First-principles data

With r2SCAN+D3(BJ), we obtain for a two-dimensional structure of monoclinic Sn₃S₄Se₂ (#12) (thickness of 2 layers) a theoretical energy band gap of 1.18 eV.
Calculations on the (100) face of orthorhombic MoOS (#65) (6.9 Å thick film) with GGA-PBE yield a density of states within about 0.2 eV of the Fermi energy of 0.577 states/eV per atom.
With r2SCAN meta-GGA, we obtain for a (100) film of KAlF4 (about 7 Å thick (on the ordered crystal's own axes), with H for the outermost F) an IP of 7.45 eV.
With WC, we obtain for chalcopyrite InAgTe₂ (remark: doubtful: it includes the strain energy of another functional's geometry) a ΔEf of -0.21 eV per atom. As measured, it has a formation enthalpy of -123 kJ/mol.
With r2SCAN meta-GGA, we obtain for a neutral Ga self-interstitial (Gaᵢ) in GaSb (Sb-rich limit, 32-atom supercell) (remark: doubtful) a formation enthalpy of 2.36 eV.
Calculations on orthorhombic GeTe (#72) with rev-vdW-DF2 yield a cell volume per atom of 35.8 Å³ per atom. In experiments on GeTe (Fm-3m), the volume is 27.16 Å³/atom (diffraction).
Calculations on Sn6SiGeO16 (Immm) with GGA-PBEsol yield a mass per unit volume of 6.588 g/cm3, an average nearest-neighbor distance of 1.940 Å, a cell length a of 6.573 Å, a length of lattice vector b of 6.592 Å, a c of 12.44 Å and a mean Ge–neighbor distance (6 nearest neighbors) of 1.915 Å.
Calculations on a neutral In-on-P antisite (In_P) in InP (32-atom supercell) with DFT-LDA (remark: doubtful: the moment doesn't fit the electron count, so bands are partly filled on this k-mesh) yield a total spin magnetic moment of the cell of 0.827 μB and a largest on-site spin moment of 0.220 μB.
With GGA-PBE, we obtain for the (11-20) surface of GaAlSb2 (R3m) (11.0 Å film) an electron affinity χ of 4.07 eV.
With GGA-PBE, we obtain for the (112̄0) face of rhombohedral Zn₂CdMg₂S₅ (#160) (5.9 Å thick film) an electron affinity χ of 3.41 eV.
Calculations on GaSbSe2Te (R3m) with DFT-LDA (remark: doubtful: it includes the strain energy of another functional's geometry) yield a ΔEf of -0.22 eV per atom.
Calculations on the (110) surface of ZrTiN2 (P4/mmm) (8.8 Å film) with GGA-PBEsol yield an average nearest-neighbor distance of 2.104 Å, a distance between the top and bottom atomic planes of the slab of 6.766 Å and a closest atom–atom distance of 1.978 Å.
With GGA-PBEsol, we obtain for a neutral O vacancy (V_O) (2-fold site) in grattarolaite (Fe₃PO₇) (33-atom supercell) (remark: not the ground state) a displacement d_max of the most displaced host atom of 0.221 Å.
Calculations on a neutral Sn vacancy (V_Sn) in orthorhombic SnCu₆Ge (#25) (32-atom supercell) with GGA-PBEsol yield a density of states within about 0.4 eV of the Fermi energy of 0.290 states/eV per atom.
With HSE06 hybrid DFT, we obtain for the (100) surface of Rb2CdCl4 (I4/mmm) (13.0 Å film) a theoretical energy band gap of 4.52 eV.
With r2SCAN meta-GGA, we obtain for the (010) face of monoclinic ZnPbO₂ (#11) (12.9 Å thick film) (remark: doubtful: the cells may differ in a second way, such as a distortion that only some of them made, so their differences needn't come from the stated change) an E_surf of 0.38 J m-2.
With revTPSS, we obtain for tetragonal InScYN₃ (#107) (remark: doubtful) an electron band mass of 0.29 m_0.
With RPBE, we obtain for monoclinic Ga₂S₃ (#9) a theoretical energy band gap of 1.88 eV. In experiments on it, the band gap is 3.2 eV.
Calculations on a neutral Zr-on-Si antisite (Zr_Si) (site 2 of 2) in tetragonal ZrHfSi₂O₈ (#119) (relative to the pure elements, supercell of 36 atoms) with SevenNet-l3i5+D3(BJ) (machine-learned potential) yield a formation enthalpy of 1.88 eV.
With GGA-PBE, we obtain for orthorhombic Mo₃TiN₂ (#44) a density of states within about 0.2 eV of the Fermi energy of 0.399 states/eV per atom.
With GGA-PBE, we obtain for P substituting for As in GaAlNAs (P3m1) (1 in 9) a density of states within about 0.4 eV of the Fermi energy of 0.130 states/eV per atom.
With GGA-PBEsol, we obtain for the (112̄0) face of trigonal AlNbTiC (#164) (4.6 Å thick film) an E_surf of 2.75 J m-2.
With r2SCAN meta-GGA, we obtain for orthorhombic Ir₂MoNbSi₂ (#26) a magnetization M of 0.14 μ_B/atom.
Calculations on a neutral Hf-on-Re antisite (Hf_Re) (site 2 of 2) in hexagonal Re₂Hf (#194) (Re-rich limit, 36-atom supercell) with PET-OMat-S (machine-learned potential) yield a formation enthalpy of 1.85 eV.
With GGA-PBE, we obtain for rhombohedral CdMg₃Li₄ (#166) a ΔEf of -0.14 eV per atom.
Calculations on trigonal BeCdSeTe (#156) with GGA-PBE yield a cell length a of 4.164 Å and a c of 6.934 Å.
With r2SCAN meta-GGA, we obtain for Ta substituting for Zr (Ta_Zr) in D023 Al₃Zr (Ta doping level: 25%) a cell length a of 3.968 Å, a c of 17.04 Å, a mean dopant–neighbour distance over the 12 closest atoms of 2.858 Å and a per-atom volume change ΔV/V0 of -2.542 %.
Calculations on the (001) surface of Ag2Se (P212121) (15.4 Å film) with HSE06 hybrid DFT yield a theoretical lowest direct band-gap energy E_dir of 0.473 eV. When bulk Ag2Se (P212121) is measured, the band gap is 0.15 eV.
Calculations on Li8TiO6 (P63cm) with PBE0 yield a theoretical widest DOS gap near the Fermi level EF of 6.664 eV and a theoretical HOMO-LUMO energy gap ΔEHL of 6.664 eV.
With PET-MAD-S 1.6 (machine-learned potential), we obtain for a neutral Nb self-interstitial (Nbᵢ) in hexagonal NbTaS₂Te₂ (#187) (relative to the pure elements, supercell of 24 atoms) (remark: doubtful: it includes the strain energy of another functional's geometry) a formation enthalpy of -0.34 eV.
Calculations on Y substituting for La (Y_La) in rhombohedral LaKO₂ (#166) (substituted fraction x = 1/7) with PBE0@PBE yield a theoretical widest DOS gap near the Fermi level EF of 6.167 eV and a theoretical HOMO-LUMO energy gap ΔEHL of 6.167 eV.
With r2SCAN meta-GGA, we obtain for the (101̄0) face of rhombohedral MgSiP₂ (#166) (7.1 Å thick film) a work function Φ of 4.83 eV.